First-principles data

With GGA-PBEsol, we obtain for CeRu4Sb12 (Im-3) a largest atomic moment of 0.39 μB, a magnetisation of 0.00 T and a lead of parallel spins over the best other order of -1 meV per magnetic atom.
With r2SCAN+rVV10, we obtain for V$_2$AuS$_4$ (Cm) a largest atomic moment of 0.77 μB, a magnetisation of 0.00 T, a size of the spin polarisation at Fermi level of 0.00 % and a lead of parallel spins over the best other order of -23 meV per magnetic atom.
Calculations on Fe$_4$Ba$_4$O$_{11}$ (Amm2) with r2SCAN meta-GGA yield a largest atomic moment of 3.71 μB and a magnetisation of 0.00 T.
Calculations on Sr24Hf3TcO32 (Pm-3m) with HSEsol (remark: the magnetic order is undecided) yield a largest atomic moment of 1.80 μB and a magnetisation of 0.03 T.
With r2SCAN meta-GGA, we obtain for InY$_2$ (Pnma) a largest atomic moment of 0.25 μB, a magnetisation of 0.12 T, a size of the spin polarisation at Fermi level of 45 % and a lead of parallel spins over the best other order of 5 meV per magnetic atom.
With r2SCAN meta-GGA, we obtain for Al$_6$Cr (Cmcm) a largest atomic moment of 1.67 μB, a magnetisation of 0.00 T, a size of the spin polarisation at Fermi level of 0.00 % and a lead of parallel spins over the best other order of -9 meV per magnetic atom.
With r2SCAN meta-GGA, we obtain for V12NiGa3 (Pmmm) (remark: the magnetic order is undecided) a largest atomic moment of 0.84 μB, a magnetisation of 0.00 T and a size of the spin polarisation at Fermi level of 0.00 %.
Calculations on SnTi$_2$ (I4/mcm) with r2SCAN meta-GGA yield a largest atomic moment of 0.74 μB, a magnetisation of 0.00 T, a size of the spin polarisation at Fermi level of 0.00 % and a lead of parallel spins over the best other order of -45 meV per magnetic atom.
With r2SCAN+U, we obtain for Co$_8$P$_4$O$_{16}$BrF$_3$ (P1) (remark: the magnetic order is undecided) a largest atomic moment of 2.66 μB, a magnetisation of 0.00 T and a lead of parallel spins over the best other order of -7 meV per magnetic atom.
Calculations on CuRbF$_5$ (P4/mmm) with r2SCAN meta-GGA yield a largest atomic moment of 0.37 μB, a magnetisation of 0.00 T and a lead of parallel spins over the best other order of -37 meV per magnetic atom.
Calculations on Co$_3$O$_4$ (Fd$\bar{3}$m) with r2SCAN+U yield a largest atomic moment of 2.45 μB, a magnetisation of 0.00 T and a lead of parallel spins over the best other order of -17 meV per magnetic atom. When it is measured, the ordered moment is 3.4 μB (spinel, for Co, neutron diffraction).
With r2SCAN meta-GGA, we obtain for InCu$_2$Zr$_2$ (P4$_2$/mnm) (remark: the magnetic order is undecided) a largest atomic moment of 0.22 μB, a magnetisation of 0.11 T, a size of the spin polarisation at Fermi level of 11 % and a lead of parallel spins over the best other order of 3 meV per magnetic atom.
With r2SCAN+rVV10, we obtain for LiVP4O12·6H2O (P-1) (remark: the magnetic order is undecided) a largest atomic moment of 1.55 μB, a magnetisation of 0.06 T and a lead of parallel spins over the best other order of 0.0 meV per magnetic atom.
With r2SCAN meta-GGA, we obtain for CoNb$_3$ (Pm$\bar{3}$n) (remark: the magnetic order is undecided) a largest atomic moment of 1.35 μB, a magnetisation of 0.00 T, a size of the spin polarisation at Fermi level of 0.00 % and a lead of parallel spins over the best other order of 0.0 meV per magnetic atom.
With r2SCAN meta-GGA, we obtain for AgPd$_4$ (R$\bar{3}$m) (remark: the magnetic order is undecided) a largest atomic moment of 0.42 μB, a magnetisation of 0.19 T, a size of the spin polarisation at Fermi level of 70 % and a lead of parallel spins over the best other order of 0.0 meV per magnetic atom.
With r2SCAN meta-GGA, we obtain for Pd$_{32}$Fe$_{31}$Ti (I4/mmm) a largest atomic moment of 3.29 μB, a magnetisation of 1.42 T, a size of the spin polarisation at Fermi level of 59 % and a lead of parallel spins over the best other order of 20 meV per magnetic atom.
Calculations on Mn$_7$F$_{16}$ (C2/m) with r2SCAN+U yield a largest atomic moment of 4.23 μB, a magnetisation of 0.88 T and a lead of parallel spins over the best other order of -7 meV per magnetic atom.
With r2SCAN meta-GGA, we obtain for TiScP (Pnma) a largest atomic moment of 0.67 μB, a magnetisation of 0.00 T, a size of the spin polarisation at Fermi level of 0.00 % and a lead of parallel spins over the best other order of -7 meV per magnetic atom.
With r2SCAN meta-GGA, we obtain for half-Heusler SnIrTi a largest atomic moment of 0.60 μB, a magnetisation of 0.19 T, a size of the spin polarisation at Fermi level of 71 % and a lead of parallel spins over the best other order of 30 meV per magnetic atom.
With r2SCAN+U, we obtain for VMn$_5$O$_8$ (C2/m) a largest atomic moment of 4.23 μB, a magnetisation of 0.29 T and a lead of parallel spins over the best other order of -34 meV per magnetic atom.
Calculations on Co$_7$Fe$_9$ (Pm$\bar{3}$m) with r2SCAN meta-GGA yield a largest atomic moment of 3.04 μB, a magnetisation of 2.47 T, a size of the spin polarisation at Fermi level of 27 % and a lead of parallel spins over the best other order of 115 meV per magnetic atom.
With r2SCAN meta-GGA, we obtain for Al$_2$RhFe (P4/mmm) a largest atomic moment of 2.21 μB, a magnetisation of 0.00 T, a size of the spin polarisation at Fermi level of 0.00 % and a lead of parallel spins over the best other order of -47 meV per magnetic atom.
With r2SCAN+U, we obtain for Cr$_7$AlCa$_8$F$_{40}$ (P$\bar{1}$) (remark: the magnetic order is undecided) a largest atomic moment of 2.38 μB, a magnetisation of 0.04 T and a lead of parallel spins over the best other order of -2 meV per magnetic atom.
With r2SCAN+U, we obtain for VBa$_2$O$_4$ (I4/mmm) a largest atomic moment of 0.78 μB, a magnetisation of 0.00 T and a lead of parallel spins over the best other order of -51 meV per magnetic atom.
Calculations on CaV2O4 (Fddd) with r2SCAN+U yield a largest atomic moment of 1.55 μB, a magnetisation of 0.00 T and a lead of parallel spins over the best other order of -2 meV per magnetic atom. In the lab, CaV2O4 (antiferromagnetic low-temperature phase, P21/c) shows an ordered moment of 1.06 μB (for V, neutron powder diffraction).
With r2SCAN meta-GGA, we obtain for CoFeMnGe (F$\bar{4}$3m) a largest atomic moment of 2.97 μB, a magnetisation of 1.03 T, a size of the spin polarisation at Fermi level of 81 % and a lead of parallel spins over the best other order of 16 meV per magnetic atom. When CoFeMnGe (F-43m) is measured, the saturation moment per atom is 1.02 μB (polycrystal, 5 K, saturation magnetisation).
With r2SCAN meta-GGA, we obtain for Gd24Ga7BO48 (Cm) (remark: the magnetic order is undecided) a largest atomic moment of 6.86 μB, a magnetisation of 0.30 T and a lead of parallel spins over the best other order of -3 meV per magnetic atom.
With r2SCAN meta-GGA, we obtain for Co3Pd (P63/mmc) a largest atomic moment of 2.05 μB, a magnetisation of 1.46 T, a size of the spin polarisation at Fermi level of 40 % and a lead of parallel spins over the best other order of 93 meV per magnetic atom.
Calculations on Pt$_2$CoFe (P4/mmm) with r2SCAN meta-GGA yield a largest atomic moment of 3.37 μB, a magnetisation of 1.27 T, a size of the spin polarisation at Fermi level of 34 % and a lead of parallel spins over the best other order of 22 meV per magnetic atom.
With r2SCAN meta-GGA, we obtain for RuNi$_2$Ta (P4/mmm) (remark: the magnetic order is undecided) a largest atomic moment of 0.27 μB, a magnetisation of 0.12 T, a size of the spin polarisation at Fermi level of 55 % and a lead of parallel spins over the best other order of 4 meV per magnetic atom.
Calculations on Ga$_3$CoSc$_3$ (C2/m) with r2SCAN meta-GGA yield a largest atomic moment of 1.24 μB, a magnetisation of 0.00 T, a size of the spin polarisation at Fermi level of 0.00 % and a lead of parallel spins over the best other order of -30 meV per magnetic atom.
Calculations on PdBe$_{35}$O$_{36}$ (Cm) with r2SCAN meta-GGA yield a largest atomic moment of 1.06 μB, a magnetisation of 0.00 T and a lead of parallel spins over the best other order of -2 meV per magnetic atom.